hybrid DFT (HSE06) run on LaSH [P-6m2, hexagonal], pressurized to 3 GPa finished: calculated band-gap energy = 2.8 eV
PBEsol+DMFT run on CrHfF6 [I4/mmm, tetragonal] finished: calculated band-gap energy = 3.6 eV
DFT (r2SCAN) run on PtTi7 [Fm-3m, cubic] finished: formation energy from the elements = -0.2 eV atom⁻¹
MS2 run on SrGaSiH [P3m1, trigonal], biaxially strained by -1.2% in the (10-10) plane finished: elastic strain energy = 2.262 meV atom⁻¹, average of the two in-plane principal stresses (tension taken as positive) = -1.456 GPa
PET-OMat-S (machine-learned potential) run on Pb4SnSe2Te3 [Imm2, orthorhombic], biaxially strained by +1.5% in the (010) plane finished: volume = 34 A^3/atom
optPBE-vdW run on BaSrBi4O12 [C2/m, monoclinic], biaxially strained by +0.8% in the (001) plane finished: electron effective mass m* = 0.42 m0
PET-MAD-S 1.6+D3(BJ) (machine-learned potential) run on HfSn2S4Se2 [Cm, monoclinic] (remark: without LO-TO splitting) finished: top zone-centre optical mode = 332 cm^-1
hybrid DFT (HSE06) run on LuScCu2O2Se2 [P4mm, tetragonal], -4.5% [110] uniaxial strain, lateral dimensions fixed finished: calculated band-gap energy = 2.4 eV
DFT (PBEsol) run on PbSn4O9 [C2] finished: volume = 16 A^3/atom
PBEsol+SOC run on LaMnAl6 [P4/mmm, tetragonal], ferromagnetic order finished: magnetic moment per atom = 0.3 μ_B/atom
CHGNet 0.3.0 (machine-learned potential) run on PtNi [Pmmn], -1% uniaxial strain along [001] finished: volume = 13 A^3/atom
rVV10 run on C10H6Cl2N2O4 [P-1, triclinic], biaxially strained by +1% in the (001) plane finished: calculated lowest direct bandgap = 1.329 eV
hybrid DFT (HSE06) run on ordered SnSe0.5Te0.5, sheet, under an in-plane biaxial strain of +1% finished: electron affinity χ = 3.3 eV
DFT (PBEsol) run on MgY2Se4 [I-4, tetragonal] finished: volume = 32 A^3/atom
Stillinger-Weber (force field) run on Cd5Zn2Se7 [R3m, rhombohedral], biaxially strained by +1.5% in the (0001) plane finished: volume = 27 A^3/atom
DFT (PBEsol) run on CdMnS2 [Cm, monoclinic], biaxially strained by -1% in the (100) plane finished: magnetic moment per atom = 0.0 μ_B/atom
DFT (r2SCAN) run on Sr2NiAuAl4 [Amm2, orthorhombic], -3% biaxial strain parallel to (001), zero out-of-plane strain finished: DOS near E_F (about ±0.2 eV) = 0.442 states/eV per atom, average of the two in-plane principal stresses (tension taken as positive) = -5.897 GPa
mBEEF run on AmOCl [P4/nmm], +2.25% uniaxial strain along [110] (remark: doubtful) finished: DOS near E_F (about ±0.2 eV) = 1.458 states/eV per atom, spin polarization near the Fermi level = 100 %
DFT (PBEsol) run on Al4SbSe3 [I4/mmm, tetragonal] finished: bulk modulus B_0 = 72 GPa
hybrid DFT (HSE06) run on Sr3Ir [P6_322, hexagonal] finished: volume = 41 A^3/atom
DFT (PBEsol) run on NaTiSe4 [P2_1/c, monoclinic] finished: volume = 24 A^3/atom; vs experiment: volume = 23.86 Å³/atom (diffraction)
HSE12 run on ZnSiO3 ilmenite, biaxially strained by +2% in the (10-10) plane finished: calculated band-gap energy = 6.0 eV
DFT-LDA run on MoP [P63/mmc], +2% biaxial strain in the (0001) plane finished: DOS near E_F (about ±0.2 eV) = 0.409 states/eV per atom, Fermi velocity averaged over the Fermi surface = 6.026 10⁵ m/s, elastic strain energy = 11.86 meV atom⁻¹, average of the two in-plane principal stresses (tension taken as positive) = 6.893 GPa
PBEsol+D3(BJ) run on Pu2Au2In [P4/mbm, tetragonal] (remark: not the ground state) finished: formation energy from the elements = -0.3 eV atom⁻¹